{"compound": "TiSe", "space_group": "Pnma, orthorhombic", "system": "-0.8% uniaxial deformation along [001]", "observed": "unstrained TiSe (Pnma): volume = 17.56 Å³/atom (diffraction)", "method": "PBEsol", "cell volume per atom [Å^3/atom]": 17}
{"compound": "L10-ordered PtFe", "observed": "volume = 13.70 Å³/atom (diffraction)", "method": "LDA", "remark": "not the ground state", "cell volume per atom [Å^3/atom]": 13}
{"compound": "Ca₂HfTiO₆", "space_group": "I4/m, tetragonal", "method": "vdW-DF2", "cell volume per atom [Å^3/atom]": 13}
{"compound": "Re3Si", "space_group": "Pm-3n", "method": "LAK", "cell volume per atom [Å^3/atom]": 14}
{"compound": "Ti₂Pt₂SiGe", "space_group": "P2₁/m, monoclinic", "system": "pressurized to 8 GPa", "method": "HSE06", "cell volume per atom [Å^3/atom]": 14}
{"compound": "FeInO4", "space_group": "P21/c", "method": "MACE-MPA-0 (machine-learned potential)", "cell volume per atom [Å^3/atom]": 12}
{"compound": "Co₂Ni₂CuRu₂", "space_group": "Pm, monoclinic", "method": "PBEsol", "cell volume per atom [Å^3/atom]": 12}
{"compound": "PtCo₅Al₆", "space_group": "Cmmm, orthorhombic", "method": "r²SCAN", "cell volume per atom [Å^3/atom]": 12}
{"compound": "UPdZn₄", "space_group": "F4̄3m, cubic", "method": "vdW-DF-cx", "cell volume per atom [Å^3/atom]": 16}
{"compound": "Ir₆NiRu", "space_group": "Cmmm, orthorhombic", "method": "MACE-MPA-0 (machine-learned potential)", "cell volume per atom [Å^3/atom]": 14}
{"compound": "SnSb₂Te₄", "space_group": "R3̄m, rhombohedral", "system": "pressurized to 4.5 GPa", "observed": "SnSb2Te4 (R-3m) at ambient pressure: volume = 31.94 Å³/atom (diffraction)", "method": "r2SCAN+rVV10", "cell volume per atom [Å^3/atom]": 30}
{"compound": "WMo2S2Se2Te2", "space_group": "P3m1", "system": "-1% biaxial strain in the (0001) plane", "method": "PET-OMat-S+D3(BJ) (machine-learned potential)", "cell volume per atom [Å^3/atom]": 21}
{"compound": "TaW₂SiMo₂", "space_group": "I4/mmm, tetragonal", "method": "PET-OMat-S (machine-learned potential)", "cell volume per atom [Å^3/atom]": 16}
{"compound": "Sr₂ScBiO₆", "space_group": "Fm3̄m, cubic", "method": "PBEsol", "cell volume per atom [Å^3/atom]": 14}
{"compound": "Au₂Bi₃", "space_group": "P6₃/mmc, hexagonal", "method": "HSE06", "cell volume per atom [Å^3/atom]": 27}
{"compound": "Mg₂BeCd₂HgS₆", "space_group": "Pm, monoclinic", "method": "PET-OMat-S (machine-learned potential)", "cell volume per atom [Å^3/atom]": 23}